compound, space group, system, theory, remark, result, experimental value
Mg₄Zn₄Se₇Te, #156, -, PET-OMat-S (machine-learned potential), -, formation energy -0.9 eV/atom, -
MoNbGe₂, #187, at 5 GPa, PBEsol, -, lattice constant a 3.823 Å; cell parameter along the c axis 5.258 Å; mass density 8.337 g/cm³; mean nearest-neighbour (NN) spacing 2.548 Å; average distance from the Mo site to its 6 nearest neighbors 2.543 Å, -
Ru₄NiPt₃Al₈, #139, -, r2SCAN, -, formation energy -1.0 eV/atom, -
MoGe2, P6222, -, PBEsol, -, atomic volume 15 Å³/atom, MoGe2 (Pnma): volume 15.65 Å³/atom (diffraction)
Li₃MgTl₄, #115, -, PET-OMAD-S (machine-learned potential), -, atomic volume 23 Å³/atom, -
ordered Cd₀.₆Hg₀.₄Se, #44, -, HSE06, -, formation energy -0.6 eV/atom, -
C₈H₂Cl₄O₄, #12, at 6 GPa, r2SCAN+rVV10, -, calculated lowest direct bandgap 3.438 eV, -
γ-Ti₃O₅, #15, -1.2% uniaxial strain along [100], r2SCAN, -, DOS within ~0.4 eV of EF 0.665 states/eV per atom; strain energy per atom 0.834 meV atom⁻¹; uniaxial normal stress (compression negative) -1.995 GPa, -
C₂H₈MgN₂O₄S₂, #14, -, HSE06+D3, -, lattice constant a 7.827 Å; b-axis length 9.011 Å; cell parameter along the c axis 7.287 Å; mass density 1.503 g/cm³; mean nearest-neighbour (NN) spacing 1.142 Å; conventional unit cell angle β 114.0 deg, "a = 7.869, c = 7.488 Å (diffraction, on the paper's own axes)"
Sc₃GaO, #15, -, r2SCAN, -, DOS within ~0.2 eV of EF 0.420 states/eV per atom; relative total energy (Pm3̄m phase taken as zero) 86.99 meV atom⁻¹, -
ordered Al₀.₅Ga₀.₅Se, #8, -, LDA, -, effective mass of electrons 0.15 mₑ, -
Zr₅Al₂Ge₃, #166, -, r2SCAN+D3(BJ)-ATM, -, atomic volume 21 Å³/atom, -
MgPtGa, #194, -, r2SCAN, -, DOS within ~0.2 eV of EF 0.292 states/eV per atom; relative total energy (I4mm phase taken as zero) -78.80 meV atom⁻¹, -
H₄CoO₂Br₂, #12, -, PBEsol, -, largest on-site spin moment 2.365 Bohr magnetons, -
In₂B₃N₄As, #44, -, SevenNet-l3i5 (machine-learned potential), doubtful: it includes the strain energy of another functional's geometry, formation energy -0.1 eV/atom, -
Pb2GeO4, Pnma, -, SCAN, doubtful: it includes the strain energy of another functional's geometry, formation energy -1.5 eV/atom, -
Li₂CdSn, #216, -, PBEsol, -, formation energy -0.4 eV/atom, -
rhombohedral perovskite LaCrO₃, -, "+3% biaxial strain in the (10-10) plane, other dimensions held", PBEsol, -, mean nearest-neighbour (NN) spacing 2.080 Å; distance from lanthanum to the closest atom in its first coordination shell 2.426 Å; longest La–neighbour distance in the first coordination sphere 2.993 Å, -
Hf2Al2C3, C2/m, -, r2SCAN, -, mass density 8.432 g/cm³; mean nearest-neighbour (NN) spacing 2.078 Å; lattice constant a 10.81 Å; b-axis length 3.235 Å; cell parameter along the c axis 5.288 Å; conventional unit cell angle β 107.8 deg, -
MnFeGe, #59, +0.8% biaxial strain in the (001) plane, PBEsol, -, atomic volume 13 Å³/atom, -
ordered Au₃In₀.₅Al₀.₅, #123, -, MACE-MPA-0 (machine-learned potential), -, formation energy -0.1 eV/atom, -
Hf₂PdSb₃, #115, -, PET-OMat-S (machine-learned potential), -, formation energy -0.5 eV/atom, -
NbV₇B₈, #5, +2% biaxial strain in the (001) plane, r2SCAN, -, longest Nb–neighbour distance in the first coordination sphere 2.438 Å; out-of-plane strain ε⊥ for the (001) orientation -0.600 %, -
RuPt₃Al₄, #123, -, r2SCAN, -, DOS within ~0.2 eV of EF 0.255 states/eV per atom; G_VRH 77.01 GPa; Young's modulus (Voigt–Reuss–Hill average) 206.0 GPa; C11 318.1 GPa; C12 134.4 GPa; C13 189.9 GPa, -